We ran GFN1-xTB (tight binding) on SnSi$_{6}$C (P$\bar{4}$2m) (-1.2% biaxial strain parallel to (001)) and found that its volume is 20 Å3/atom.
We ran LDA on FrAuSe (Cmcm) and found that its volume is 38 Å3/atom.
When hafnium germanate (I4$_{1}$/a) (+1.2% uniaxial strain parallel to [100]) is calculated with PET-OMat-S (machine-learned potential), the volume is 11 Å3/atom. Experimentally, unstrained HfGeO4 (I41/a) has a volume of 10.34 Å³/atom (diffraction).
We ran GGA-PBEsol on SrAgPdGe$_{2}$ (I$\bar{4}$m2) and found that its volume is 20 Å3/atom.
We ran GGA-PBEsol on ordered In$_{0.5}$Al$_{0.5}$P$_{0.75}$Sb$_{0.25}$ (R3m) and found that its volume is 25 Å3/atom.
When Cs$_{2}$ZnH$_{4}$ (I4/mmm) is calculated with r²SCAN, the volume is 18 Å3/atom.
We ran N12-SX on MgPt$_{2}$Ga (P4/mmm) and found that its volume is 15 Å3/atom.
We ran SevenNet-0 (machine-learned potential) on MgLaCu$_{2}$Zn$_{2}$ (P$\bar{3}$m1) and found that its volume is 19 Å3/atom.